Task: estimate the r2SCAN+rVV10 result for BaSn2Bi (R-3m).
Answer: volume 32.5 Å³/atom

Q: What does revTPSS give for Sc2NbAlC2 (P63/mmc)?
A: The volume is 14.8 Å³/atom.

Experiment gives Nb2O5 (C2/c) a volume of 11.91 Å³/atom (diffraction).
Task: estimate the HSE06 result for Nb2O5 (Pmmn).
Answer: volume 13.9 Å³/atom

Q: What does r2SCAN+rVV10 give for Na2Sr3O4 (R-3m)?
A: The volume is 15.8 Å³/atom.

Task: estimate the r²SCAN result for ScAl (Cmcm).
Answer: volume 20.1 Å³/atom

Q: What does r2SCAN+U give for CoSbO4 (P-42_1m)?
A: The volume is 10.8 Å³/atom.

Task: estimate the r²SCAN result for Gd2RuO6 (P2_12_12_1).
Answer: volume 13.2 Å³/atom

Experimentally, SiO2 (P3221) has a volume of 12.57 Å³/atom (diffraction).
Task: estimate the r2SCAN+rVV10 result for SiO2 (I222).
Answer: volume 18.6 Å³/atom

Task: estimate the r²SCAN result for ZrTi3N4 (Pm-3m).
Answer: volume 10.2 Å³/atom

Task: estimate the r²SCAN result for Ni20Ga3B6 (Fm-3m).
Answer: volume 9.7 Å³/atom

Task: estimate the r²SCAN result for Ni3Zr8N8S8 (R-3m).
Answer: volume 14.9 Å³/atom

Q: What does r²SCAN give for CuAlBPN4 (I-4)?
A: The volume is 8.6 Å³/atom.

Task: estimate the PBEsol result for Pt3Ga2Te2 (R-3m).
Answer: volume 19.0 Å³/atom

Q: What does r2SCAN+rVV10 give for Sr3Hg9TeS11 (P1)?
A: The volume is 26.1 Å³/atom.

When Li3VO4 (Pmn21) is measured, the volume is 10.65 Å³/atom (diffraction).
Task: estimate the r2SCAN+rVV10 result for Li3VO4 (Pmn2_1).
Answer: volume 10.3 Å³/atom

Q: What does r²SCAN give for Ti2NiPd5 (Cmcm)?
A: The volume is 14.2 Å³/atom.

Q: What does r2SCAN+rVV10 give for LaCuTeSe (P3m1)?
A: The volume is 27.9 Å³/atom.

Q: What does PBEsol give for TiVSi (P-62m)?
A: The volume is 14.1 Å³/atom.

Q: What does r²SCAN give for CsSc2ThAsTe3 (P-3m1)?
A: The volume is 31.2 Å³/atom.

Task: estimate the r2SCAN+rVV10 result for Ba2Nb2O7 (Cmc21).
Answer: volume 14.6 Å³/atom

Task: estimate the r²SCAN result for Zr3InC2Bi (P2_1/m).
Answer: volume 18.7 Å³/atom

Task: estimate the r2SCAN+rVV10 result for Ca3Ni2Ge2Se3 (I4/mmm).
Answer: volume 21.4 Å³/atom

Q: What does r2SCAN+rVV10 give for NiAuIn3 (P3m1)?
A: The volume is 19.5 Å³/atom.

Task: estimate the r²SCAN result for KTl3Cr2V2Cl10F2 (P1).
Answer: volume 23.9 Å³/atom